| formula | space group | case | method | remark | result | experiment |
|---|---|---|---|---|---|---|
| Rb2LiNiF6 | No. 225 | FM ordering | DFT-LDA | - | E_form -2.59 eV/atom | - |
| LaYScGaC | Pmmm | -1.6% biaxial strain in the (001) plane | r2SCAN meta-GGA | - | calculated bandgap energy 0.00 eV | - |
| Li | No. 139 | - | DFT (PBEsol) | - | N(E) within ~0.2 eV of E_F 0.498 states/eV per atom; Fermi velocity averaged over the Fermi surface 7.953 10⁵ m/s; VRH shear modulus G 5.68 GPa; VRH Young's modulus 14.97 GPa; elastic constant C11 26.19 GPa; elastic constant C12 2.68 GPa | Li (Im-3m): shear modulus 4.22 GPa; Li (bcc, Im-3m): Young's modulus 11.7 GPa |
| CsCl-type PdIn | - | (111) biaxial strain, ε = -3% | GW (G₀W₀@PBE) | - | N(E) within ~0.2 eV of E_F 0.337 states/eV per atom; Fermi velocity averaged over the Fermi surface 10.58 10⁵ m/s | - |
| HgMn3Se3Te | No. 156 | - | r2SCAN meta-GGA | not the ground state | average electron effective mass 0.08 m₀ | - |
| RuRhNiIr | No. 35 | - | r2SCAN meta-GGA | - | mean atomic volume 13.5 A^3/atom | - |
| Cd3Hg3S2Se4 | No. 156 | - | Stillinger-Weber (force field) | - | bulk modulus K 56 GPa | - |
| AgInAl2Te4 | No. 82 | - | AM05 | - | N(E) within ~0.2 eV of E_F 0.089 states/eV per atom | - |
| Cs2NaVClF5 | No. 107 | - | optB88-vdW | - | net magnetization 0.20 μB/atom | - |
| CsIF6 | No. 148 | - | DFT (PBEsol) | - | mean atomic volume 19.1 A^3/atom | - |
| SbPS2Se2 | No. 1 | - | DFT (PBEsol) | - | harmonic mean of the directional hole effective masses 1.109 m₀; VRH shear modulus G 10.30 GPa; VRH Young's modulus 25.73 GPa; isotropic Poisson ratio (VRH) 0.249; isotropic aggregate V_P 2.751 km/s | - |
| MnP-type PdSi | - | - | r2SCAN meta-GGA | - | mean atomic volume 14.8 A^3/atom | volume 14.51 Å³/atom (diffraction) |